Q: What does DFT (PBE) give for CaSc2ZrO6 (space group R32, no. 155)?
A: The enthalpy of formation is -3.26 eV/atom.

Task: estimate the mBJ result for ordered Sn0.5Ge0.5O2 (space group Pmn21, no. 31) (uniaxial strain ε = +1% along [100]).
Answer: hole effective mass mh* harmonically averaged over directions 1.891 mₑ

Q: What does PET-OMAD-S (machine-learned potential) give for Zr3WRu2Si3 (space group Amm2, no. 38) ((001)-plane biaxial strain: +1.5%)?
A: The elastic strain energy is 7.126 meV atom⁻¹ and the mean in-plane stress σ∥ (positive = tensile) is 4.716 GPa.

Q: What does MACE-MPA-0+D3(BJ) (machine-learned potential) give for ordered Mg0.5Zn0.5O (space group Pm, no. 6) ((001)-plane biaxial strain: -2.25%)?
A: The elastic strain energy is 6.494 meV atom⁻¹ and the mean in-plane stress σ∥ (positive = tensile) is -3.789 GPa.

Q: What does PET-OMAD-S+D3(BJ) (machine-learned potential) give for CdPSe3 (space group R-3, no. 148) ((0001)-plane biaxial strain: +1%)?
A: The elastic strain energy is 1.355 meV atom⁻¹ and the mean in-plane stress σ∥ (positive = tensile) is 0.960 GPa.

Task: estimate the rev-vdW-DF2 result for α-SnSe (space group Pnma) (-0.8% biaxial strain in the (100) plane).
Answer: elastic strain energy 0.954 meV atom⁻¹ and mean in-plane stress σ∥ (positive = tensile) -0.681 GPa

Q: What does r2SCAN meta-GGA give for SiZrCN (space group P4/mmm, no. 123)?
A: The theoretical E_gap is 0.00 eV.

Task: estimate the PBE0+D3(BJ)-ATM result for ordered Mg0.4Cd0.2Zn0.4Te (space group Imm2, no. 44) ((010)-plane biaxial strain: +0.75%).
Answer: theoretical min. direct gap 2.866 eV

In the lab, unstrained NaCl (Fm-3m) shows a band gap of 9.1 eV.
Q: What does PBE+D3 give for B1 table salt (uniaxial strain ε = +1.5% along [111])?
A: The theoretical E_gap is 5.02 eV.

Q: What does DFT (PBEsol) give for NaYSn2O6 (space group P4/mmm, no. 123)?
A: The hole effective mass mh* harmonically averaged over directions is 1.536 mₑ.

Q: What does DFT (PBEsol) give for ordered Ge0.5Si2.5N4 (space group R-3m, no. 166)?
A: The cell parameter a is 5.526 Å, the c-axis length is 13.60 Å, the ρ is 4.502 g/cm3 and the mean NN distance is 1.817 Å.

Experimentally, NiSb (P63/mmc) has a volume of 17.22 Å³/atom (diffraction).
Task: estimate the DFT (PBEsol) result for breithauptite (NiSb) (space group P63/mmc).
Answer: mean atomic volume 16.8 Å³ per atom

Q: What does DFT (PBEsol) give for Pb4BeS4Se (space group Cm, no. 8)?
A: The ρ is 6.912 g/cm3, the mean NN distance is 2.500 Å, the cell parameter a is 14.50 Å, the b-axis length is 4.008 Å, the c-axis length is 10.36 Å and the conventional unit cell angle β is 123.5 degrees.

Task: estimate the PET-OMat-S (machine-learned potential) result for Hf2TiN3 (space group Immm, no. 71) ((001)-plane biaxial strain: +1.6%).
Answer: elastic strain energy 8.091 meV atom⁻¹ and mean in-plane stress σ∥ (positive = tensile) 7.189 GPa

Task: estimate the PET-OMat-S (machine-learned potential) result for PbFe2SnO6 (space group Fm-3m, no. 225).
Answer: mean atomic volume 12.0 Å³ per atom

Q: What does PET-MAD-S 1.6 (machine-learned potential) give for ordered Zr0.5Ti0.5Nb2Si6 (space group P2, no. 3)?
A: The bulk modulus K is 151 GPa.